DFT results

At the DFT (PBE) level, a (010)-oriented surface of Zn₂SSe in Pmc2₁, no. 26 (thickness t = 20.5 Å) shows a CBM depth below vacuum of 4.12 eV.
At the HSE06@PBE level, a two-dimensional structure of InGaS₂ in P-3m1, no. 164 (2L) shows a CBM depth below vacuum of 4.32 eV.
According to PBE+D3(BJ), a two-dimensional structure of antimony selenide in Pnma, no. 62 (3L) has a CBM depth below vacuum of 4.22 eV. As measured, Sb2Se3 (Pnma) has an electron affinity of 4.15 eV.
According to WC, a (100)-oriented surface of lithium cobalt phosphate in I-4, no. 82 (thickness t = 9.5 Å) has a CBM depth below vacuum of 5.13 eV.
At the DFT (PBEsol) level, a (10-10)-oriented surface of Al₅GaN₆ in P31m, no. 157 (thickness t = 14.1 Å) shows a CBM depth below vacuum of 2.94 eV.
According to PW91, a (100)-oriented surface of MgCu₂O₃ in Pmmn, no. 59 (thickness t = 8.1 Å) has a CBM depth below vacuum of 4.43 eV.
According to DFT (LDA), a (100)-oriented surface of In₃PAs₂ in C2, no. 5 (thickness t = 18.9 Å) has a CBM depth below vacuum of 4.61 eV.
According to DFT (PBEsol), a (10-10)-oriented surface of wurtzite boron phosphide (thickness t = 13.8 Å) has a CBM depth below vacuum of 4.54 eV.
At the DFT (r2SCAN) level, a (11-20)-oriented surface of Ga₄AlAs₅ in Cm, no. 8 (thickness t = 4.0 Å) shows a CBM depth below vacuum of 3.60 eV.
According to HSE06@PBE, a sheet of Janus SnSSe in P3m1 (4 layers) (remark: doubtful) has a CBM depth below vacuum of 4.84 eV.
At the DFT (PBE) level, a (100)-oriented surface of rutile germanium dioxide in P4₂/mnm, no. 136 (thickness t = 9.0 Å) shows a CBM depth below vacuum of 6.45 eV.
According to r2SCAN+rVV10, a two-dimensional structure of lead bromide in Pnma, no. 62 (1 ML) has a CBM depth below vacuum of 4.06 eV.
According to DFT (LDA), a (110)-oriented surface of gallium arsenide (thickness t = 10.2 Å) has a CBM depth below vacuum of 4.40 eV. Experimentally, it has an electron affinity of 4.07 eV (single crystal, (110) face, photoelectric threshold minus gap).
According to HSE06@PBE, a (110)-oriented surface of zinc telluride (thickness t = 6.5 Å) has a CBM depth below vacuum of 3.35 eV. Measurements on ZnTe (cubic, F-43m) find an electron affinity of 3.5 eV.
At the DFT (PBE) level, the (100) surface of Si2CGe in Pmn21 (8.4 Å film) shows a CBM depth below vacuum of 4.54 eV.
At the HSE06@PBE level, a two-dimensional structure of 1T-hafnium disulfide in P-3m1, no. 164 (1 ML) shows a CBM depth below vacuum of 4.76 eV.
According to PBE+D3(BJ), a (11-20)-oriented surface of CuPt-ordered InGaP₂ (thickness t = 8.0 Å) has a CBM depth below vacuum of 3.88 eV.
According to DFT (PBEsol), a (11-20)-oriented surface of brizziite (sodium antimonate) (thickness t = 10.7 Å) has a CBM depth below vacuum of 4.91 eV.
According to DFT (r2SCAN), a (010)-oriented surface of InAl₂AsBi₂ in Cm, no. 8 (thickness t = 8.9 Å) has a CBM depth below vacuum of 3.71 eV.
According to DFT (PBE), a (100)-oriented surface of Cd₂Hg₃Se₂Te₃ in Imm2, no. 44 (thickness t = 9.0 Å) has a CBM depth below vacuum of 4.10 eV.
According to DFT (PBEsol), the (11-20) surface of InAlAs2 in P3m1 (6.2 Å film) has a CBM depth below vacuum of 4.48 eV.
At the DFT (PBEsol) level, a (110)-oriented surface of ScInAl₂N₄ in Imma, no. 74 (thickness t = 6.5 Å) shows a CBM depth below vacuum of 3.07 eV.
At the PBEsol+D3 level, the (100) surface of KH2N in P42/ncm (5.0 Å film) shows a CBM depth below vacuum of 0.94 eV.
At the DFT (PBEsol) level, a (001)-oriented surface of B1 calcium selenide (thickness t = 5.9 Å) shows a CBM depth below vacuum of 2.61 eV. In experiments on CaSe (Fm-3m), the electron affinity is 2.32 eV (temperature dependence of conductivity and thermionic emission).
According to DFT (PBE), the (110) surface of chalcopyrite CuInS2 in I-42d (9.9 Å film) has a CBM depth below vacuum of 4.49 eV. As measured, CuInS2 (chalcopyrite, I-42d) has an electron affinity of 4.04 eV.
According to SCAN, a (11-20)-oriented surface of AgCuGa₂O₄ in P-6m2, no. 187 (thickness t = 6.0 Å) has a CBM depth below vacuum of 4.20 eV.
According to DFT (PBEsol), a (100)-oriented surface of Cu₂GaBSe₄ in I-4, no. 82 (thickness t = 13.3 Å) has a CBM depth below vacuum of 4.68 eV.
At the DFT (r2SCAN) level, the (0001) surface of β-Sn3N4 in P63/m (6.9 Å film) shows a CBM depth below vacuum of 5.44 eV.
According to PBEsol+D3(BJ), the (0001) surface of α-quartz SiO2 in P3221 (5.5 Å film) has a CBM depth below vacuum of 4.86 eV. When SiO2 (phase not stated) is measured, the electron affinity is 0.9 eV.
At the DFT (LDA) level, the (0001) surface of β-Si3N4 in P63/m (7.3 Å film) shows a CBM depth below vacuum of 4.19 eV. Experiment gives Si3N4 (amorphous) an electron affinity of 2 eV.
According to DFT (LDA), a (11-20)-oriented surface of BeZnO₂ in P3m1, no. 156 (thickness t = 4.5 Å) has a CBM depth below vacuum of 3.99 eV.
At the DFT (PBEsol) level, a (110)-oriented surface of zincblende boron nitride (thickness t = 7.7 Å) shows a CBM depth below vacuum of 4.27 eV. Experimentally, BN (cubic, F-43m) has an electron affinity of -0.3 eV.